{"compound": "In3As2P", "space_group": "P3m1", "method": "PET-OMAD-S (machine-learned potential)", "volume [Å³/atom]": 27.3}
{"compound": "A15 Mo3Ge", "space_group": "Pm-3n", "method": "DFT (LDA)", "volume [Å³/atom]": 14.6}
{"compound": "Ti2MoWC2", "space_group": "P3m1", "system": "1 + 1 superlattice", "method": "DFT (LDA)", "volume [Å³/atom]": 12.1}
{"compound": "Nb2CN", "space_group": "P-6m2", "system": "m/n superlattice, m = 4, n = 4", "method": "MACE-MPA-0 (machine-learned potential)", "volume [Å³/atom]": 11.3}
{"compound": "Ti2ZrHfSi2Ge2", "space_group": "Pm", "system": "m/n superlattice, m = 1, n = 1", "method": "DFT (PBEsol)", "volume [Å³/atom]": 16.3}
{"compound": "Nb2NO", "space_group": "R-3m", "method": "DFT (PBEsol)", "volume [Å³/atom]": 10.9}
{"compound": "ZnAgMn6N2", "space_group": "P4/mmm", "method": "PET-OMat-S (machine-learned potential)", "volume [Å³/atom]": 12.0}
{"compound": "GaAlIn2P2As2", "space_group": "Pm", "system": "m/n superlattice, m = 3, n = 3", "method": "DFT (PBE)", "volume [Å³/atom]": 25.0}
{"compound": "YbRbSSe", "space_group": "R3m", "method": "DFT (r2SCAN)", "volume [Å³/atom]": 28.5}
{"compound": "hexagonal cadmium(II) telluride", "lab value": "CdTe (F-43m): volume 34.01 Å³/atom (diffraction)", "method": "DFT (PBE)", "volume [Å³/atom]": 36.3}
{"compound": "Al4Cu2NbTi", "space_group": "P-4m2", "method": "PET-OMAD-S (machine-learned potential)", "volume [Å³/atom]": 14.8}
{"compound": "Ta2SrLi2O7", "space_group": "I4/mmm", "lab value": "volume 11.83 Å³/atom (diffraction)", "method": "MACE-MPA-0+D3(BJ) (machine-learned potential)", "volume [Å³/atom]": 12.0}
{"compound": "Pb4TeSSe2", "space_group": "P4mm", "system": "1 + 1 superlattice", "method": "SevenNet-l3i5 (machine-learned potential)", "volume [Å³/atom]": 31.1}
{"compound": "ordered TiSe0.5S0.5", "space_group": "Pmc21", "system": "m/n superlattice, m = 1, n = 1", "method": "DFT (PBEsol)", "volume [Å³/atom]": 15.8}
{"compound": "NiPt2Co", "space_group": "Pmmm", "method": "EAM (force field)", "volume [Å³/atom]": 12.8}
{"compound": "GaSc2N3", "space_group": "Immm", "method": "DFT (PBE)", "volume [Å³/atom]": 11.0}
{"compound": "4H-Ag", "space_group": "P63/mmc", "lab value": "volume 18.04 Å³/atom (diffraction)", "method": "DFT (r2SCAN)", "volume [Å³/atom]": 17.3}
{"compound": "FeCrCN", "space_group": "P3m1", "system": "m/n superlattice, m = 2, n = 2", "method": "PET-OMat-S (machine-learned potential)", "volume [Å³/atom]": 9.6}
{"compound": "Al2GaInN4", "space_group": "Pm", "system": "m/n superlattice, m = 2, n = 2", "method": "PET-OMAD-S (machine-learned potential)", "volume [Å³/atom]": 11.9}
{"compound": "Fe4AlZr", "space_group": "F-43m", "system": "m/n superlattice, m = 1, n = 1", "method": "DFT (PBEsol)", "volume [Å³/atom]": 12.8}
{"compound": "Zr3Hf3C2N2", "space_group": "Pm", "system": "m/n superlattice, m = 1, n = 1", "method": "DFT (LDA)", "volume [Å³/atom]": 14.1}
{"compound": "TiGaAl2Sb4", "space_group": "P-4m2", "method": "PET-OMat-S (machine-learned potential)", "volume [Å³/atom]": 30.7}
{"compound": "AgAuTa2Sc2", "space_group": "Cm", "method": "DFT (PBE)", "volume [Å³/atom]": 19.3}
{"compound": "AlInMnNi", "space_group": "P4/mmm", "system": "4 + 4 superlattice", "method": "PET-OMat-S (machine-learned potential)", "volume [Å³/atom]": 14.4}
{"compound": "BaPtAs", "space_group": "P63/mmc", "method": "PET-OMAD-S (machine-learned potential)", "volume [Å³/atom]": 25.5}
{"compound": "NiCoSi4", "space_group": "R-3m", "method": "DFT (PBEsol)", "volume [Å³/atom]": 12.6}
{"compound": "MgSnGe2N4", "space_group": "Cm", "method": "DFT (r2SCAN)", "volume [Å³/atom]": 13.4}
{"compound": "Mg2Co2N", "space_group": "P4/mmm", "method": "MACE-MPA-0 (machine-learned potential)", "remark": "not the ground state", "volume [Å³/atom]": 12.9}
{"compound": "NiPtCo", "space_group": "P3m1", "method": "PET-OMat-S (machine-learned potential)", "volume [Å³/atom]": 12.8}
{"compound": "MoTaZr", "space_group": "Cmmm", "system": "m/n superlattice, m = 1, n = 1", "method": "EAM (force field)", "volume [Å³/atom]": 18.3}
{"compound": "Ni2YLaC4", "space_group": "Pmm2", "system": "m/n superlattice, m = 2, n = 2", "method": "PET-OMat-S (machine-learned potential)", "volume [Å³/atom]": 13.1}
{"compound": "CoMnAg2O4", "space_group": "P-6m2", "system": "m/n superlattice, m = 2, n = 2", "method": "PET-OMat-S (machine-learned potential)", "volume [Å³/atom]": 12.0}